- SSeZr, 2D sheet, in-plane ε_xx = ε_yy = +1%: PET-OMat-S (machine-learned potential) energy relative to the unstrained cell 1.957 meV/atom, mean in-plane stress, positive in tension 0.763 N/m
- LuNi4As2 (P42/mnm): PBE largest spin moment on one atom 0.000 μB
- B2Ba3P4 (No. 19): PBEsol formation energy -0.69 eV per atom
- rock-salt AgBr (No. 225): r2SCAN (remark: without LO-TO splitting) highest zone-center phonon 83 cm⁻¹; vs expt.: highest zone-centre phonon = 85 cm⁻¹ (25 K, far-infrared reflection)
- BaNi10Zr (No. 191), +2% equibiaxial strain in (0001), other strain components zero: PBE density of states within about 0.4 eV of the Fermi level 1.230 states/eV per atom, spin polarisation near the Fermi level -38.58 %, largest spin moment on one atom 0.430 μB, energy relative to the unstrained cell 9.296 meV/atom, mean in-plane stress, positive in tension 5.642 GPa
- Se6Sn2Zr, 2D sheet: PBEsol mean distance to the nearest neighbour 2.693 Å, height between the outermost atoms 3.206 Å, lattice constant a 3.795 Å, lattice constant b 19.77 Å, mean distance from the Sn site to its 6 nearest neighbours 2.711 Å
- Ge2Ni3SiTa3 (No. 174): r2SCAN (remark: doubtful: it includes the strain energy of another functional's geometry) formation energy -0.44 eV per atom
- Ge2LaPd2 (No. 139), lattice parameters set to LaNi2Ge2 values: MS2 density of states within about 0.2 eV of the Fermi level 0.495 states/eV per atom
- SnPtS3Se (P3m1): vdW-DF-C09 lowest optical phonon at the zone centre (negative if imaginary) 32.43 cm⁻¹
- CuMg2O3 (No. 71): MACE-MPA-0 (machine-learned potential) formation energy -1.86 eV per atom
- Ge5Si11 (No. 6): PBE electron effective mass 0.27 electron masses
- Fe5O8Zn (No. 216), ε_[111] = +1%, uniaxial: PBEsol (remark: not the ground state) volume 9.4 Å³ per atom